1. Mn1 Sb1 W1 (space group F4̄3m): r²SCAN enthalpy of formation 0.3 eV/atom
2. Li4Zn(CN2)C (space group P-6m2): r²SCAN calculated density 2.49 g cm⁻³, formation energy with respect to competing phases 166 meV per atom, atomization energy per atom 3.95 eV/atom, N(EF) 0.01 per eV per atom
3. HfNI (hafnium nitride iodide) (space group Pmmn): r²SCAN r2SCAN high-frequency relative permittivity 5.68
4. B2 K1 Na1 O4 (space group R32): PBEsol net magnetization 0.0 μ_B/atom
5. Bi₂Te₃ (bismuth telluride) (space group C2/m): r²SCAN+rVV10 enthalpy of formation -0.2 eV/atom [experiment: Bi2Te3 (R-3m): formation enthalpy -77.4 kJ/mol (298 K)]
6. KNbN2 (space group Pbca): HSE06 enthalpy of formation -0.9 eV/atom
7. Cu3 Ga1 I2 Te2 (space group P4̄m2): r²SCAN+rVV10 electron density-of-states effective mass 0.16 m_e, minimum directional electron effective mass 0.16 m_e, effective electron mass mn* in the direction of largest mass 0.20 m_e, splitting between the lowest and next conduction bands at the conduction band minimum 1.04 eV, hole DOS mass 1.31 m_e, minimum eigenvalue of the hole effective-mass tensor 0.57 m_e
8. SrPtP (space group P63/mmc): r²SCAN net magnetization 0.0 μ_B/atom
9. Ba(OH)Cl (barium hydroxychloride) (space group P6₃mc): r²SCAN+rVV10 theoretical electronic band gap 5.2 eV
10. spinel ZnSc₂O₄: r²SCAN static dielectric constant κ 16
11. Pd1 Se2 Te3 (space group P3̄m1), wavelength: 633, thickness: 10: r²SCAN, for the best-conducting or the mean polarisation (remark: above a zero of ε1 at 5.86 eV that is too damped to count) energy ħω_pl of the lowest plasma resonance (highest-conductivity or mean polarisation) 20.05 eV
12. Na2 Sb1 Tl1 (space group Fm3̄m): r²SCAN+rVV10 net magnetization 0.0 μ_B/atom
13. B4 Ru1 W1 Y2 (space group Pmn2₁): r²SCAN enthalpy of formation -0.5 eV/atom
14. CaNiCu2Zn2 (space group Amm2), pair: Cu Zn: PET-OMATPES, in a cluster expansion on structures that the potential relaxed and DFT didn't cluster-expansion ordering energy based on a machine-learned interatomic potential 14 meV per atom
15. ScCoBC (space group P4/nmm): r²SCAN net magnetization 0.0 μ_B/atom
16. As1 Co1 Mn1 (space group Pnma): r²SCAN volume per atom 13 Å3/atom
17. Ba2 Bi2 H1 K3 (space group I4̄m2), element: Ba: PET-MAD, harmonic (on a structure that the potential relaxed and DFT didn't) minimum optical mode frequency at Γ from a machine-learning force field (MLFF, imaginary modes negative) 33 cm-1, maximum phonon frequency at Γ from a machine-learned interatomic potential (no NAC) 777 cm-1, minimum phonon frequency over cell-doubling q-points with a machine-learned interatomic potential (negative values denote imaginary frequencies) 19 cm-1, largest imaginary phonon frequency from a machine-learning potential (given as negative, 0 if none) 0 cm-1, highest phonon wavenumber calculated with a machine-learning force field 836 cm-1, average phonon frequency from a machine-learning interatomic potential 160 cm-1
18. beta-antimony tetroxide (space group C2/c): r²SCAN+rVV10 (remark: without LO-TO splitting) highest-frequency Γ mode without LO–TO splitting 803 cm-1
19. BaPb3Cl8 (space group Pm-3m): HSE06 theoretical electronic band gap 4.3 eV
20. Rb2U2O7 (space group P21/c): r²SCAN static dielectric constant κ 16
21. Cd4 K1 P3 (space group R3̄m): r²SCAN volume per atom 25 Å3/atom [experiment: volume 24.20 Å³/atom (200 K, diffraction)]
22. Rh2FeGa (space group Fm-3m): PBE calculated density 10.02 g cm⁻³, formation energy with respect to competing phases -52 meV per atom, atomization energy per atom 5.16 eV/atom, N(EF) 1.19 per eV per atom
23. As1 Br1 Ga1 (space group R3̄m): r²SCAN+rVV10 calculated density 4.57 g cm⁻³, atomization energy per atom 3.09 eV/atom
24. Ba2 Hf1 O6 Po1 (space group Fm3̄m): HSE06 volume per atom 16 Å3/atom